Compound  Space group  Case  Functional  Remark  Result  experiment
SnSi2O6  C222  -2.4% uniaxial strain along [010]  HSE06@PBE  -  calculated minimum direct energy gap 5.166 eV  -
AlCo  P4/nmm  -  RPBE  -  magnetization M 0.54 Bohr magnetons per atom  -
TaHfPb2O6  P4/mmm  under biaxial strain of +0.5% in the (001) plane  DFT (PBEsol)  -  cell parameter a 4.099 angstrom; unit-cell parameter c 8.121 angstrom; mass per unit volume 10.58 g/cc; ⟨d_NN⟩ 2.192 angstrom; shortest center-to-vertex distance in the O coordination polyhedron 1.982 angstrom; longest O–neighbour distance in the first coordination sphere 2.078 angstrom  -
Re3N  P-6m2  under biaxial strain of +3% in the (11-20) plane  DFT (PBEsol)  -  atomic volume 12.6 Å³ per atom  -
TiSi6C7  R3m  uniaxial [0001] strain of -1.5%  DFT (PBEsol)  -  mean ε_trans 0.211 %  -
TiCdCu2Se4  I-42m  -  SevenNet-l3i5 (machine-learned potential)  -  min. optical phonon freq. at Γ (imag. as negative) 40.42 cm^-1  -
ZnHgCdSe3  P3m1  -  DFT (PBE)  -  Hill shear modulus 16.55 GPa; E_VRH 44.39 GPa; C11 67.71 GPa; C12 37.09 GPa; C13 31.34 GPa; C33 85.09 GPa  -
Au2YSi2  I4/mmm  -  BLYP  -  density of electronic states g(E) within roughly 0.2 eV on either side of the Fermi level 0.242 states/eV per atom  -
zinc-blende AlP  -  -  HSE06@PBE  -  calculated band gap 2.34 eV  band gap = 2.5 eV (sphalerite, 298 K)
Cu2O  Pn-3m  -  AM05  without LO-TO splitting  highest Γ-point phonon frequency 647 cm^-1  highest zone-centre phonon = 605 cm⁻¹ (cuprite, single crystal, infrared reflectance with Kramers-Kronig transformation)
GaCd3N  Pm-3m  -  PET-OMat-S (machine-learned potential)  -  isotropic aggregate V_P 3.329 km/s; S-wave velocity of the polycrystalline material 1.171 km/s; elastic Debye temperature θ_D 145.4 K  -
LaCeO3  P3m1  +2.4% biaxial strain in the (0001) plane, other dimensions held  DFT (PBEsol)  -  magnetization M 0.20 Bohr magnetons per atom  -
Co5Pd  P-6m2  under biaxial strain of +2.4% in the (11-20) plane  DFT-LDA  -  density of electronic states g(E) within roughly 0.2 eV on either side of the Fermi level 1.004 states/eV per atom; spin polarization around the Fermi energy -64.81 %; largest local magnetic moment (spin contribution) 1.723 μ_B  -
VW3O8  C2/m  in the Ti3VO8 lattice  WC  -  density of electronic states g(E) within roughly 0.4 eV on either side of the Fermi level 0.651 states/eV per atom  -
Fe2TmCs3O6  Pnnm  -  PBE+U  -  formation energy from the elements -2.01 eV atom⁻¹  -
Ge2Au2Te5  P-3m1  -  rev-vdW-DF2  -  formation energy from the elements -0.05 eV atom⁻¹  -
Zn3Cd2S5  R3m  under biaxial strain of -2% in the (11-20) plane  PET-OMat-S+D3(BJ) (machine-learned potential)  -  energy difference ΔE with respect to the unstrained lattice 5.953 meV/atom; mean in-plane stress σ_∥ (positive = tensile) -2.132 GPa  -
ZnP4  P21/c  -  DFT (r2SCAN)  -  formation energy from the elements -0.15 eV atom⁻¹  -
PbSi7C8  P3m1  -  SevenNet-l3i5 (machine-learned potential)  -  bulk modulus B_0 198 GPa  -
rock-salt ScN  Fm-3m  -1% biaxial strain in the (001) plane  DFT (PBEsol)  -  mass per unit volume 4.444 g/cc; ⟨d_NN⟩ 2.214 angstrom; shortest center-to-vertex distance in the Sc coordination polyhedron 2.214 angstrom; longest Sc–neighbour distance in the first coordination sphere 2.248 angstrom; lattice strain perpendicular to the (001) planes 0.509 %  unstrained ScN (cubic, Fm-3m): density = 4.21 g/cm³ (theoretical (fully dense) density)
SnSSe  -  two-dimensional (2D) nanosheet  DFT (PBEsol)  without LO-TO splitting  highest Γ-point phonon frequency 327 cm^-1  -
SiGe7  Pmm2  -  DFT (PBEsol)  -  formation energy from the elements 0.01 eV atom⁻¹  -
Ga3Co2Ir  P4/mmm  P = 6 GPa  DFT (PBEsol)  -  density of electronic states g(E) within roughly 0.2 eV on either side of the Fermi level 0.422 states/eV per atom; spin polarization around the Fermi energy 20.51 %; largest local magnetic moment (spin contribution) 0.289 μ_B  -
TiOTe  P3m1  -  MACE-MPA-0 (machine-learned potential)  -  formation energy from the elements -1.77 eV atom⁻¹  -